First-principles data

CdHgSSe (P3m1) / PBE+D3(BJ) (remark: doubtful: it includes the strain energy of another functional's geometry) / E_form -0.36 eV per atom
Hg4S2SeTe (Pmmm) / DFT (PBEsol) / E_form -0.03 eV per atom
Cd2 Sn1 Te3 (#139) / DFT (PBE) / E_form -0.28 eV per atom
Hf1 S4 V1 (#7) / SCAN (remark: doubtful: it includes the strain energy of another functional's geometry) / E_form -1.24 eV per atom
Al1 B5 N6 (#189) / PBEsol+D3(BJ) (remark: doubtful: it includes the strain energy of another functional's geometry) / E_form -1.16 eV per atom
ordered Ge₀.₅Sn₀.₅S₀.₅Se₀.₅ (#123) / PET-MAD-S 1.6 (machine-learned potential) / E_form -0.26 eV per atom
B2 TiCu (#221), started as P4/mmm / DFT (PBEsol) (remark: doubtful: it includes the strain energy of another functional's geometry) / E_form -0.03 eV per atom [lab value: TiCu (P4/nmm): formation enthalpy -19.2 kJ/mol (powder, high-temperature calorimetry)]
In2Al2AsSb3 (Imm2) / DFT (PBE) / E_form 0.03 eV per atom
ordered Si₀.₅Ge₀.₅ (#194) / DFT-LDA / E_form 0.35 eV per atom
Al2 N1 P1 (#166) / TPSS (remark: doubtful: it includes the strain energy of another functional's geometry) / E_form -0.50 eV per atom
RuPtNi2Ge4 (Pm) / DFT (PBE) (remark: doubtful: it includes the strain energy of another functional's geometry) / E_form -0.28 eV per atom
ordered Cs₀.₇₅Li₀.₂₅Ge (#62) / optB86b-vdW (remark: doubtful: it includes the strain energy of another functional's geometry) / E_form -0.34 eV per atom